Simulation summary

Sc2AsSe (R-3m) / GGA-PBEsol / computed energy band gap: 0.00 eV
Mn2Pd3 (I4/mmm), (101) surface, 9.0 Å film / r²SCAN+rVV10 (remark: not the ground state) / computed energy band gap: 0.00 eV
LaY3Si4 (Cm) / mBEEF / computed energy band gap: 0.00 eV
La3CSb (P63/mmc), (10-10) surface, 12.1 Å film / HISS / computed energy band gap: 0.00 eV
K5H3F2 (C2/m), (010)-oriented surface, film 3.8 angstroms in thickness / PBEsol+D3 (remark: doubtful) / computed energy band gap: 3.38 eV
MgZrNi2 (Amm2) / r²SCAN / computed energy band gap: 0.00 eV
La3FeC3 (Cmcm), (100)-oriented surface, film 8.6 angstroms in thickness / HSE03 / computed energy band gap: 0.00 eV
Ti2NbAl3 (P-3m1), (11-20)-oriented surface, film 4.5 angstroms in thickness / GGA-PBEsol / computed energy band gap: 0.00 eV
TaRu3 (P63/mmc), (0001)-oriented surface, film 4.3 angstroms in thickness / HSE / computed energy band gap: 0.00 eV
La5SnTe4 (I4/m), (110)-oriented surface, film 14.4 angstroms in thickness / HSE / computed energy band gap: 0.00 eV
Fe3Ir (Pmmn), (100)-oriented surface, film 8.0 angstroms in thickness / MS-PBEl / computed energy band gap: 0.00 eV
TlAt (Fm-3m) / HISS / computed energy band gap: 2.37 eV
ScCr2Te4 (C2/m), (001) surface, 18.4 Å film / DFT-LDA / computed energy band gap: 0.00 eV
Rb2NaRhBr6 (P-3m1), (10-10)-oriented surface, film 12.7 angstroms in thickness / HSE12s / computed energy band gap: 3.45 eV
Li4BaBi2 (C2/m) / r²SCAN / computed energy band gap: 0.75 eV
La2NTe (P4/nmm) / rMS-RPBEl / computed energy band gap: 0.00 eV
ordered InP0.75As0.25 (P3m1), (11-20)-oriented surface, film 8.4 angstroms in thickness / HSE / computed energy band gap: 2.06 eV
In8Al (I4/mmm), (100)-oriented surface, film 15.2 angstroms in thickness / HISS / computed energy band gap: 0.00 eV
CeTeCl (P4/nmm), (100) surface, 4.4 Å film / PBEsol+SOC / computed energy band gap: 0.00 eV
Y3Zn2Ga (P-3m1) / r²SCAN / computed energy band gap: 0.00 eV
Hf2ZrCrN4 (Pmmm) / GGA-PBEsol / computed energy band gap: 0.00 eV
CaScBi2 (R-3m), (11-20) surface, 12.7 Å film / r²SCAN / computed energy band gap: 0.00 eV
Ti5O (C2/c) / r²SCAN / computed energy band gap: 0.00 eV
Y4Rh2Au (R-3m), (10-11)-oriented surface, film 8.2 angstroms in thickness / HSE / computed energy band gap: 0.00 eV
RuAl2 (I4/mmm), (101)-oriented surface, film 11.7 angstroms in thickness / HSE / computed energy band gap: 0.00 eV; vs experiment: bulk RuAl2 (Fddd): band gap = 0.3 eV (polycrystal, 95% dense, Arrhenius fit of resistivity above 500 K)
LaIrRhAs2 (P4/nmm) / rev-vdW-DF2 / computed energy band gap: 0.00 eV
Ta3MoSi2 (Fmm2) / vdW-DF3-opt2 / computed energy band gap: 0.00 eV
ordered Ta0.5Nb0.5I3Br (C2) / PBE0-1/3 / computed energy band gap: 2.09 eV
Mg3YSc3, slab cut parallel to the (0001) plane, ~13 Å thick, indexed on the ordered crystal's axes, outermost Mg replaced by In / mBEEF / computed energy band gap: 0.00 eV
Al2AsSb (R-3m), (010) surface, 9.5 Å film / HSE / computed energy band gap: 0.00 eV
Y2Pt2Bi (P4/mbm), (100)-oriented surface, film 11.8 angstroms in thickness / GGA-PBEsol / computed energy band gap: 0.00 eV
MnAgZn (P4/nmm), (110) surface, 3.9 Å film / DFT-LDA / computed energy band gap: 0.00 eV